DFT results

Within DFT (PBEsol), hexagonal Sc2Cu4Al3Ga3 (space group P6/mmm) (2 + 2 superlattice) is found to have a volume of 15.3 Å³ per atom.
Within PET-OMat-S+D3(BJ) (machine-learned potential), GeSSe (space group C2/m) is found to have an enthalpy of formation of -0.30 eV atom⁻¹.
tetragonal DyCuOTe (space group P4/nmm) was studied in DFT (PBEsol), where its mass density equals 8.382 g/cm³, its ⟨d_NN⟩ equals 2.431 Å, its unit-cell parameter a equals 3.960 Å, its c-axis length equals 9.339 Å and its mean Te–neighbor distance (4 nearest neighbors) equals 2.616 Å.
trigonal Ca6Sn2O (space group P-3m1) was studied in DFT (r2SCAN), where its volume equals 26.5 Å³ per atom.
Bi4TeSeS (space group R3m) (1 + 1 superlattice) was studied in HISS+SOC, where its calculated energy band gap equals 0.00 eV.
Within RPA@r²SCAN, hexagonal SrAuSi (space group P-6m2) is found to have an enthalpy of formation of -0.58 eV atom⁻¹.
monoclinic TaTiSi4 (space group P2/c) (2 + 2 superlattice) was studied in PET-OMat-S (machine-learned potential), where its incompressibility equals 159 GPa.
orthorhombic BaMgPb (space group Pnma) was studied in PET-OMAD-S (machine-learned potential), where its θ_D from the mean sound velocity equals 184.9 K.
Within DFT (PBEsol), tetragonal TiIr is found to have an enthalpy of formation of -0.86 eV atom⁻¹.
hexagonal ZnCrN2 (space group P6_3mc) was studied in DFT (PBEsol), where its volume equals 9.1 Å³ per atom.
orthorhombic FeCoC (space group P2_12_12) (2 + 2 superlattice) was studied in HSEsol (remark: doubtful: the cell isn't fully relaxed), where its calculated energy band gap equals 0.00 eV.
Cs2NiRhS4 (space group P2/m) (1 + 1 superlattice) was studied in PET-OMat-S (machine-learned potential), where its volume equals 22.5 Å³ per atom.
monoclinic Nb5Ru (space group C2/m) was studied in PET-OMAD-S (machine-learned potential), where its θ_D from the mean sound velocity equals 313.4 K.
Within hybrid DFT (HSE06), Hf2ZrScNb4 (space group Cmm2) (1 + 1 superlattice) is found to have a volume of 20.5 Å³ per atom.
orthorhombic CuNiO2 (space group Pmmm) (1 + 1 superlattice) was studied in MN15-L, where its DOS within ~0.4 eV of E_F equals 0.455 states/eV per atom.
Within DFT (r2SCAN), orthorhombic Mn2Cu5Ni5 (space group Pmc2_1) (2 + 2 superlattice) is found to have a magnetization M of 0.84 Bohr magnetons per atom.
Within DFT (r2SCAN), orthorhombic Ti3Sn is found to have a unit-cell parameter a of 5.733 Å, a b lattice parameter of 10.49 Å, a c-axis length of 4.735 Å, a mass density of 6.117 g/cm³, a ⟨d_NN⟩ of 2.818 Å and a mean Sn–neighbor distance (12 nearest neighbors) of 2.940 Å. When it is measured, a = 5.87, b = 10.37, c = 4.76 Å (93 K, powder X-ray diffraction, on the paper's own axes). When Ti3Sn (P63/mmc) is measured, the density is 6 g/cm³.
Within hybrid DFT (HSE06), monoclinic Rb4CuAgP2 (space group C2/m) (1 + 1 superlattice) is found to have a volume of 30.9 Å³ per atom.
Within DFT (r2SCAN), L12 TiIr3 (space group Pm-3m) is found to have a DOS within ~0.4 eV of E_F of 0.693 states/eV per atom.
Within PET-OMAD-S (machine-learned potential), tetragonal CaLaSe2 (space group P4/mmm) is found to have a volume of 26.4 Å³ per atom.
Within TASK, monoclinic SnSi2Ge2C (space group Pm) (1 + 1 superlattice) (remark: doubtful: differences from other cells or methods may come from unequal k-meshes, smearings or other settings) is found to have a DOS within ~0.4 eV of E_F of 0.085 states/eV per atom.
Within DFT (PBEsol), In3GaTe2S2 (space group Pm) is found to have a volume of 26.6 Å³ per atom.
Within PET-OMat-S (machine-learned potential), tetragonal MnCoRu4Sb2 (space group P4/mmm) (1 + 1 superlattice) is found to have a volume of 15.0 Å³ per atom.
orthorhombic Ni3Cu (space group Imm2) was studied in MACE-MPA-0 (machine-learned potential), where its enthalpy of formation equals 0.04 eV atom⁻¹.